With r2SCAN meta-GGA, we obtain for MgSc5O8 (R-3m) a D_calc of 3.70 g cm⁻³, a formation energy with respect to competing phases of 111 meV/atom, an atomization energy per atom of 6.73 eV/atom and a density of states at the Fermi level of 0.34 per eV per atom.
Calculations on Bi2Te3-type indium(III) telluride with optB86b-vdW yield a V/N of 31 A^3/atom. In the lab, In2Te3 (F-43m) shows a volume of 35.18 Å³/atom (diffraction).
Calculations on Au2I6Te (C2/c) with r²SCAN+rVV10 yield a D_calc of 6.10 g cm⁻³, a formation energy with respect to competing phases of 51 meV/atom and an atomization energy per atom of 2.13 eV/atom.
Calculations on SrCuSi (strontium copper silicide) (P63/mmc) with r2SCAN meta-GGA yield a minimum over directions of the r2SCAN phonon-limited resistivity ρ at 300 K of 15.16 uOhm cm, a r2SCAN electrical resistivity anisotropy ratio (max/min) of 28.35, a phonon contribution to the resistivity at 77 K (Ziman formula, r2SCAN meta-GGA) of 3.30 uOhm cm, a temperature coefficient of resistivity (TCR) due to electron-phonon scattering at 300 K, calculated with r2SCAN of 0.369 % per K, a Drude transport lifetime τ_tr at T = 300 K of 9.3 fs and a ħω_p (r²SCAN) of 4.85 eV.
With AMSET without the carriers' screening of phonons (r²SCAN's bands fitted to HSE06's, with spin-orbit coupling), we obtain for CuIn5Te8 (copper indium telluride) (I-4m2) (temperature: 600, bands: hse06, carriers: holes, doping: 19) a Seebeck coefficient calculated with AMSET at 600 K and a hole concentration of 10¹⁹ cm⁻³ of 400 uV/K, a maximum p-type power factor at 600 K from AMSET of 12.6 μW/(cm K²), an AMSET best-axis power factor S²σ at optimal hole doping at 600 K of 14.4 μW/(cm K²), a thermoelectric power factor (PF) anisotropy ratio, best/worst axis, with hole doping optimized for the best axis (AMSET, T = 600 K) of 1.6 and a ZT_max (p-type, T = 600 K, κ_ph assumed) of 0.53.
Calculations on CsGa3S5 (cesium gallium sulfide) (P21/c) with r²SCAN+rVV10 yield a computed Kane energy parameter of the lowest vertical band-to-band transition of 0.00 eV.
Calculations on the (041) Al2B6Fe2Si surface (Cmmm) with DFT (PBEsol) yield a surface energy γ of 1.6 J/m^2.
Calculations on Au4SiSe4 (I-42m) (temperature: 300) with r²SCAN+rVV10 yield a phonon thermal conductivity along the c axis at 300 K from r2SCAN Boltzmann transport calculations of 0.76 W/(m K).
Calculations on BaSr3SnSeS4 (P1) with r²SCAN+rVV10 yield a V/N of 29 A^3/atom.
With r2SCAN meta-GGA, we obtain for Mg5Ga6O14 (magnesium gallium oxide) (P-1) a total magnetic moment per atom of 0.0 μB per atom.
With r2SCAN meta-GGA, we obtain for ScHf3Be4Ge4 (scandium hafnium beryllium germanide) (P-3m1) an electrical resistivity at 300 K of 18 uOhm cm.
Calculations on CaBi2O4 (calcium bismuth oxide) (C2/m) with r2SCAN meta-GGA yield a D_calc of 7.06 g cm⁻³, a formation energy with respect to competing phases of 29 meV/atom and an atomization energy per atom of 4.42 eV/atom.
Calculations on In2Se3 (P63mc) with HSE06 hybrid DFT yield a smallest HSE06 direct gap between the first and second conduction bands near the band edge (up to 5 eV) of 0.00 eV and a HSE06 limited electron DOS mass of 1.34 m_0.
Calculations on germanium triphosphide (R-3m) with r²SCAN+D4 yield a formation energy from the elements of 0.0 eV/atom.
Calculations on a (211) slab of Y2ReO5 (yttrium rhenium oxide) (I4/m) with r2SCAN meta-GGA yield a surface energy γ of 1.0 J/m^2.
With r²SCAN+rVV10, we obtain for ZnAlAsSe (R3m) a V/N of 23 A^3/atom.
With r2SCAN meta-GGA, we obtain for AgZnGaS3 (silver zinc gallium sulfide) (Cm) a V/N of 21 A^3/atom.
Calculations on Ge2MoN4 (P63/mmc) with r²SCAN with the gap of HSE06, with independent particles yield an Im(ñ) of the film at 193 nm of 1.79 and a film refractive index at 193 nm of 2.53.
With r2SCAN meta-GGA, we obtain for C6Hf2Mo2ScV (R-3m) a V/N of 11 A^3/atom.
With HSE06+D3, we obtain for TiNbO4(OH) (Pnma) a formation energy from the elements of -2.5 eV/atom.
Calculations on a (001) slab of K-Ba-Bi compound KBaBi (Pnma) with r²SCAN+rVV10 yield a surface energy γ of 0.5 J/m^2.
Calculations on B4CN2 (Imma) with r2SCAN meta-GGA yield a D_calc of 3.10 g cm⁻³, a formation energy with respect to competing phases of 276 meV/atom, an atomization energy per atom of 6.55 eV/atom and a density of states at the Fermi level of 0.07 per eV per atom.
Calculations on Br3Cl3INb3Te (P-3m1) with r2SCAN meta-GGA yield an ε_∞ (r2SCAN) of 6.22.
With Boltzmann equation in r²SCAN+U, we obtain for FeMg2O6Sb (R3) a proportion of κ_lat due to intermode phonon tunnelling at 300 K (Boltzmann transport, r²SCAN+U) of 2.00 % and a mean phonon Γ/ω at 300 K (r2SCAN+U BTE) of 1.20 %.
With r²SCAN's bands fitted to HSE06's (with spin-orbit coupling), we obtain for Ag3Au3Ge10P12 (R3m) (temperature: 900, bands: hse06, carriers: electrons, doping: 19) an input bandgap (HSE06+SOC) of 0.82 eV.
With r2SCAN meta-GGA, we obtain for LiCuRu4O8 (lithium copper ruthenium oxide) (F-43m) a shear modulus μ of 46 GPa and an elastic modulus of 127 GPa.
Calculations on Cu2Al2Te3Se (C2) with a model fitted to full electron-phonon transport (PBEsol, on bands fitted to HSE06's, with spin-orbit coupling) yield a peak directionally averaged thermoelectric power factor for electrons, predicted by a model fit to full matrix elements of 12 μW/(cm K²).
Calculations on Ge7MnO16 (Immm) (temperature: 300) with Boltzmann equation in r²SCAN (remark: without scattering by spins) yield an average lattice thermal conductivity at 300 K (r2SCAN) of 37.9 W/(m K), a smallest principal value of the lattice thermal conductivity tensor at 300 K from the Boltzmann transport equation with r²SCAN of 33.78 W/(m K) and a lattice thermal conductivity anisotropy ratio κ_max/κ_min at 300 K (BTE, r2SCAN) of 1.32.
With r²SCAN, for the best-conducting or the mean polarisation, we obtain for LiZr3N4 (lithium zirconium nitride) (Pm-3m) a ħω_p of the lowest plasmon (most conductive polarisation or polarisation average) of 1.68 eV.
Calculations on a (10-12) slab of HfBeSi (hafnium beryllium silicide) (P63/mmc) with r2SCAN meta-GGA yield a surface energy γ of 2.1 J/m^2.
With r²SCAN+U with the gap of HSE06, with independent particles, we obtain for LiCu3Hf2O6 (lithium copper hafnium oxide) (C2/m) an Im(ñ) of the film at 193 nm of 0.94 and a film refractive index at 193 nm of 1.94.
With r²SCAN, for the best-conducting or the mean polarisation, we obtain for the Li-Ga compound LiGa2 (Imma) (remark: above a zero of ε1 at 1.04 eV that is too damped to count) a ħω_p of the lowest plasmon (most conductive polarisation or polarisation average) of 13.45 eV.